First-principles data

[PBE+D3(BJ)] chloromagnesite (MgCl2), sheet, 3-layer stack: ionization potential = 8.10 eV
[PBEsol] Cd2PI (space group R3m, No. 160), (11-20) surface plane, d_slab = 6.5 Å: ionization potential = 5.44 eV
[HSE06@PBE] ordered Sn0.5Ge0.5Sb2Te4 (space group Cm, No. 8), sheet, 1-layer-thick film (remark: doubtful): ionization potential = 5.08 eV
[WC] Ga2Se3 (space group R-3c, No. 167), (0001) surface plane, d_slab = 8.8 Å: ionization potential = 5.97 eV
[HSE06@PBE] GaAl2P3 (space group Imm2, No. 44), (010) surface plane, d_slab = 5.8 Å: ionization potential = 5.98 eV
[PBE] Li2SnF6 (space group P-31m), (10-10) surface, 17.5 Å film: ionization potential = 8.86 eV
[LDA] ordered Na0.75Li0.25S (space group P-6m2, No. 187), (11-20) surface plane, d_slab = 6.5 Å: ionization potential = 4.20 eV
[HSE06@PBE] wurtzite GaP (space group P63mc), (10-10) surface, 10.1 Å film: ionization potential = 5.69 eV [experiment: GaP (F-43m): ionisation energy = 6 eV (approximate)]
[LDA] MgCdZnO3 (space group Imm2, No. 44), (100) surface plane, d_slab = 10.0 Å: ionization potential = 5.92 eV
[PBEsol] ordered In0.8Al0.2P0.6As0.4 (space group Cm, No. 8), (010) surface plane, d_slab = 6.2 Å: ionization potential = 5.24 eV
[LDA] ordered Sn0.5Ge0.5N (space group Ima2, No. 46), (010) surface plane, d_slab = 11.5 Å: ionization potential = 4.67 eV
[PBEsol] zinc-blende InP (space group F-43m), (110) surface, 8.3 Å film: ionization potential = 5.23 eV [experiment: ionisation energy = 5.69 eV ((110) face, photoelectric threshold)]
[PBEsol] Al2NP (space group R3m), (11-20) surface, 8.6 Å film: ionization potential = 4.99 eV
[PBE] CsInTe3 (space group P21/c, No. 14), (010) surface plane, d_slab = 6.6 Å: ionization potential = 4.49 eV
[r²SCAN+rVV10] β-Sn3N4 (space group P63/m, No. 176), (0001) surface plane, d_slab = 8.6 Å: ionization potential = 5.94 eV [experiment: Sn3N4 (Fd-3m): ionisation energy = 5.9 eV (film)]
[PBEsol] Zn2SeTe (space group P3m1), (11-20) surface, 4.1 Å film: ionization potential = 5.79 eV
[PBE] Mg3F2Br4 (space group I4/mmm, No. 139), (100) surface plane, d_slab = 15.7 Å: ionization potential = 7.33 eV
[r²SCAN] Cu2O (space group Pn-3m, No. 224), (111) surface plane, d_slab = 7.3 Å: ionization potential = 4.87 eV [experiment: ionisation energy = 5.54 eV (cuprite, simple cubic, (111) face, 300 K, photoemission with 6 eV laser light)]
[LDA] ordered Sc0.5Al0.5N, (110) film, ≈8-Å-thick layer, film plane {100} in the underlying cubic frame, outermost Sc exchanged for Ga: ionization potential = 5.17 eV
[HSE06@PBE] GaS, V_S× defect in a sheet, 36 atoms per supercell (remark: doubtful): ionization potential = 6.16 eV
[PBE] rutile GeO2 (space group P42/mnm), (001) surface, 7.3 Å film: ionization potential = 7.07 eV
[PBE0@PBE] AsSbSTe2 (space group R3m, No. 160), sheet, 3-layer stack: ionization potential = 5.01 eV
[HSE06@PBE] fergusonite YNbO4 (space group C2/c), (110) surface, 14.4 Å film: ionization potential = 6.66 eV
[PBE] ZrSiC2 (space group P63mc), (11-20) surface, 8.4 Å film: ionization potential = 3.28 eV
[PBEsol] YTaO4 (space group I-4m2), (100) surface, 8.0 Å film: ionization potential = 6.63 eV
[PBE0@PBE] diamond cubic Si (space group Fd-3m), (111) surface, 9.4 Å film, hydrogen-capped: ionization potential = 5.50 eV
[HSE06@PBE] SnGe2C3 (space group Imm2, No. 44), (010) surface plane, d_slab = 10.0 Å, hydrogen termination: ionization potential = 4.80 eV
[PBE] ordered Mg0.25Cd0.75Se0.5Te0.5 (space group P3m1, No. 156), (11-20) surface plane, d_slab = 11.3 Å: ionization potential = 5.44 eV
[LAK] In4GaAs4Sb (space group R3m), (11-20) surface, 8.6 Å film: ionization potential = 5.08 eV
[LDA] InGaS2 (space group R3m), sheet, 1 layer (remark: doubtful): ionization potential = 6.58 eV
[r²SCAN+D3(BJ)] Li3As (space group P6/mmm, No. 191), (11-20) surface plane, d_slab = 11.3 Å: ionization potential = 4.10 eV
[PBEsol] gudmundite (FeSbS), (010) surface plane, d_slab = 5.8 Å (remark: doubtful): ionization potential = 4.86 eV